First-principles data

With GLLB-SC, we obtain for orthorhombic PbO (Pnma) (at a pressure of 1 GPa) a calculated band gap of 3.2 eV. When PbO (phase not stated) at ambient pressure is measured, the band gap is 2.8 eV.
Calculations on tetragonal BaLuO2Cl (P4mm) (using the BaLaO2Cl cell parameters) with DD-r²SCANH yield a calculated band gap of 5.9 eV.
With HISS, we obtain for rhombohedral Mg3Pd3In (R-3m) a calculated band gap of 0.0 eV.
Calculations on rhombohedral MgCN2 (R-3m) (+2% [0001] uniaxial strain) with DD-r²SCANH yield a calculated band gap of 6.3 eV.
With HLE17, we obtain for monoclinic Bi2Ge2O7 (C2/m) (using the Bi2Si2O7 cell parameters) a calculated band gap of 2.9 eV.
With HSE, we obtain for tetragonal BaGaAlS4 (P4/nbm) a calculated band gap of 3.8 eV.
With HSE, we obtain for CrWCu2Al2 (P4mm) a calculated band gap of 0.0 eV.
Calculations on orthorhombic Ti3WPd2 (Cmmm) with r²SCAN yield a calculated band gap of 0.0 eV.
Calculations on rhombohedral NaLi2BiBr6 (R-3) ((0001) biaxial strain, ε = +2.25%) with HSE yield a calculated band gap of 4.2 eV.
Calculations on rhombohedral ZrS2 (R-3m) ((0001) biaxial strain, ε = +0.5%) with rVV10 yield a calculated band gap of 0.9 eV. In the lab, unstrained ZrS2 (P-3m1) shows a band gap of 1.82 eV.
Calculations on rhombohedral SrCaNBr (R3m) with RS-DDH yield a calculated band gap of 3.6 eV.
With rMS-RPBEl, we obtain for rhombohedral Ga4AlP5 (R3m) a calculated band gap of 1.8 eV.
Calculations on BaPb2I6 (R-3m) with HSE yield a calculated band gap of 3.0 eV.
Calculations on monoclinic GaCl2I (C2/m) (at a pressure of 1.5 GPa) with DD-RSH-CAM yield a calculated band gap of 5.4 eV.
With HSE, we obtain for tetragonal Cd2SnGeN4 (I-4) (using the Zn2SnGeN4 cell parameters) a calculated band gap of 1.9 eV.
Calculations on In2Se5S (P1) (+1% uniaxial strain along [001]) with DD-r²SCANH yield a calculated band gap of 1.6 eV.
Calculations on orthorhombic Ni5AuSn2 (Amm2) with HISS yield a calculated band gap of 0.0 eV.
Calculations on hexagonal CsPbSb (P6_3mc) with HSE yield a calculated band gap of 0.7 eV.
With HSE, we obtain for RuBiSe (P21/c) a calculated band gap of 0.9 eV.
With r²SCAN, we obtain for tetragonal HfMn3P2 (I4mm) (using the HfTi3P2 cell parameters) a calculated band gap of 0.0 eV.
With HSE, we obtain for InB3N4 (P-43m) (at 3 GPa) a calculated band gap of 4.7 eV.
With DD-r²SCANH, we obtain for tetragonal SnC (P4_2/mnm) a calculated band gap of 2.0 eV.
With DD-r²SCANH, we obtain for orthorhombic InAl4P3As2 (Imm2) (-3.6% (001) biaxial strain, out-of-plane dimension fixed) a calculated band gap of 2.2 eV.
With HSE, we obtain for monoclinic Si2O3 (P2_1/c) a calculated band gap of 1.8 eV.
With r²SCAN, we obtain for LaRu2GeP (I4mm) (-1% biaxial strain in the (001) plane) a calculated band gap of 0.0 eV.
With TASK, we obtain for trigonal CsSrScI6 (P312) a calculated band gap of 3.5 eV.
With HSE12s+SOC, we obtain for CaAgPtGe2 (I-4m2) a calculated band gap of 0.0 eV.
Calculations on tetragonal Li4BaN2 (I4_1/amd) with r²SCAN0 yield a calculated band gap of 2.5 eV.
With HSE, we obtain for rhombohedral Sc2InAl2N5 (R-3m) a calculated band gap of 2.0 eV.
Calculations on Cs2PuCl6 (P-3m1) (+2.4% biaxial strain in the (11-20) plane) with HSE yield a calculated band gap of 3.1 eV.
With GGA-PBEsol, we obtain for rhombohedral MgTe (R3m) a calculated band gap of 2.4 eV. In experiments on MgTe (F-43m), the band gap is 3.6 eV.
Calculations on orthorhombic HfSi2GeO8 (Immm) with HSE yield a calculated band gap of 4.5 eV.